Computed values

CsMnH3 (P63/mmc) was studied in r2SCAN+SOC, where its orbital moments (spins along c, Mn) equals 0.007 μB and its orbital moments (spins along [120], Mn) equals 0.004 μB. W on Ga's site in β-Ga2O3 (C2/m) (site 4i at 0.34 0 0.19) was studied in r2SCAN with HSE06 band edges, where its transition level above valence band (+3/+2) equals 1.98 eV, its transition level below conduction band (+3/+2) equals 2.20 eV, its transition level above valence band (+2/+1) equals 3.09 eV, its transition level below conduction band (+2/+1) equals 1.09 eV, its transition level above valence band (+1/0) equals 4.05 eV and its transition level below conduction band (+1/0) equals 0.12 eV. Within G0W0 and the Bethe-Salpeter equation, for the lowest exciton, which may be dark or indirect, ZnCo2O4 (Fd-3m) (after r2SCAN+U structural relaxation) is found to have a calculated optical gap of 1.70 eV. As measured, ZnCo2O4 (Fd-3m) has a band gap of 1.3 eV (film, x-ray photoemission and absorption with optical spectroscopy). Within HSE06+SOC, the GaAs/AlSb0.1875As0.8125 heterojunction, pseudomorphic on AlP0.5625Sb0.4375(001) is found to have an electron barrier from the first layer into the second of 0.319 eV. monolayer GaS on a Pd(110) electrode was studied in r2SCAN+rVV10, where its change of vacuum level on adding the sheet equals -0.167 eV. Within r²SCAN, VFeSb (P-3m1) is found to have a nearest neighbours (Fe–Sb) of 2.59 Å, a nearest neighbours (V–Fe) of 2.61 Å and a nearest neighbours (V–Sb) of 2.82 Å. CsCuS6 (P-1) (based on the r²SCAN-rVV10 crystal structure) was studied in G0W0@r2SCAN, where its calculated least direct gap equals 2.36 eV. Experiment gives CsCuS6 (P-1) a band gap of 2.2 eV. Ta3MnB7 (Cmcm) was studied in r²SCAN, where its width of hyperbolic range equals 0.00 eV. MnPd2Sn4 (R-3m) was studied in r2SCAN+SOC, where its orbital moments (spins along c, Mn) equals 0.015 μB and its orbital moments (spins along a, Mn) equals 0.016 μB. Within HSE06+SOC, n-type conduction in (NH4)2SrFe(CN)6 (P21/c) (remark: The electrons are so heavy that they may hop rather than move in bands, which the calculation assumes) is found to have a highest power factor over relaxation time (600 K) of 9.1 ×10¹⁰ W/(m K² s) and a highest power factor over relaxation time (900 K) of 11 ×10¹⁰ W/(m K² s). Within r²SCAN, the Mössbauer signal from 197Au nuclei in AuInF6 (P41212) is found to have a quadrupole splitting (Au) of -2.36 mm/s, a field gradient Vzz (Au) of -22.0 ×10²¹ V/m² and a field gradient's asymmetry (Au) of 0.26. Within r²SCAN, CuSi2P3 (Imm2) is found to have a rms displacement along one axis at 298 K (Cu) of 0.090 Å, a rms displacement along one axis at 298 K (Si) of 0.076 Å and a rms displacement along one axis at 298 K (P) of 0.076 Å. Sc2IrAl (P4/mmm) was studied in r²SCAN, where its quadrupole coupling size (Ir) equals 184 MHz and its highest NQR line (Ir) equals 91.8 MHz. monolayer MoTe2 on a 1T-TaSe2 electrode was studied in r2SCAN+rVV10, where its change of vacuum level on adding the sheet equals -0.194 eV. Cs3AuPo (P63/m) was studied in r2SCAN+rVV10, where its field gradient Vzz (Au) equals -53.5 ×10²¹ V/m² and its field gradient's asymmetry (Au) equals 0.00. Gd2Fe2I (P63/mmc) was studied in r²SCAN, where its elastic constant (C11) equals 61.3 GPa and its elastic constant (C12) equals 30.6 GPa. TaO2 (I41/a) was studied in HSE06+SOC, where its undoped Seebeck coefficient with scattering by density of states (600 K) equals -851 μV/K. Within HSE06, electrons in Y2WO6 (P212121) is found to have a Seebeck coefficient at 600 K (doping 1e+18 per cm³) of -708 μV/K, a Seebeck coefficient at 600 K (doping 1e+19 per cm³) of -509 μV/K, a Seebeck coefficient at 600 K (doping 1e+20 per cm³) of -312 μV/K and a Seebeck coefficient at 600 K (doping 1e+21 per cm³) of -123 μV/K. Within r2SCAN with HSE06 band edges, Mn replacing Cu (Mn_Cu) in LaCuSe2 (P21/c) (under the most favorable growth conditions for the defect) (remark: further charges may be stable) is found to have a formation energy with Fermi level at valence band top (charge +1) of 0.10 eV and a formation energy with Fermi level at valence band top (charge 0) of 1.51 eV. NiRu2Pt8 (C2/m) was studied in r2SCAN+SOC, where its orbital moments (spins along [104], Ni) equals 0.026 μB, its orbital moments (spins along [104], Ru) equals 0.036 μB, its orbital moments (spins along b, Ni) equals 0.013 μB and its orbital moments (spins along b, Ru) equals 0.036 μB. Within r²SCAN, ZrCl3 (P63/mcm) is found to have a lattice constant a of 6.587 Å and a lattice constant c of 6.044 Å. In the lab, it shows a = 6.384, c = 6.134 Å (β). BaPdPtBi2 (P21/m) was studied in r2SCAN+rVV10, where its field gradient Vzz (Pt) equals -3.00 ×10²¹ V/m² and its field gradient's asymmetry (Pt) equals 0.51. Eu2(CN2)Cl2 (C2/m) was studied in r2SCAN+SOC, where its magnetic anisotropy constant equals 0.23 MJ/m³ and its magnetic anisotropy energy equals 0.10 meV per magnetic atom. Within HSE06, V3TeBr4Cl3 (P1) is found to have a sizes of the largest moments within atomic spheres (V) of 1.91 μB and a sizes of the largest moments within atomic spheres (Te) of 0.15 μB. BP(110) with a Pt(111) overlayer was studied in r2SCAN+rVV10 (remark: this method failed its lab check), where its contact angle equals 36 degrees. Sc5Mn2C7 (Cmmm) was studied in r2SCAN+SOC, where its orbital moments (spins along b, Mn) equals -0.003 μB and its orbital moments (spins along c, Mn) equals 0.002 μB. CoIrCl6 (P1) was studied in r2SCAN+U+rVV10, where its quadrupole coupling size (Ir) equals 91.9 MHz and its highest NQR line (Ir) equals 49.4 MHz. Rh replacing Hf (Rh_Hf) in a-O0.6667Hf0.3333 (site-averaged) was studied in HSE06 (remark: this method missed its lab check; a learned potential made the glass), where its vertical level above valence band (charge 0 to +1) equals 0.26 eV, its vertical level below conduction band (charge 0 to +1) equals 5.40 eV, its vertical level above valence band (charge 0 to -1) equals 2.94 eV and its vertical level below conduction band (charge 0 to -1) equals 2.72 eV. The Mössbauer signal from 193Ir nuclei in MgIrZn4 (P6/mmm) was studied in r²SCAN, where its quadrupole splitting (Ir) equals 0.18 mm/s. Within r2SCAN with HSE06 band edges, Mn replacing Al (Mn_Al) in CaAl2SiO6 (Cc) (4a site at x = 0.3, y = 0.4, z = 0.97, growth conditions giving the lowest defect formation energy) (remark: further charges may be stable) is found to have a formation energy with Fermi level in mid gap of 1.31 eV. Within r²SCAN, Ba2Pt6InAl (R-3m) is found to have a field gradient Vzz (Pt) of 25.8 ×10²¹ V/m² and a field gradient's asymmetry (Pt) of 0.64. Within r2SCAN+rVV10 with HSE06 band edges, Fd-3m C(111) on P-3m1 CaZn2P2(0001) is found to have a valence offset (film less substrate) of -0.10 eV and a conduction offset (film less substrate) of 3.70 eV.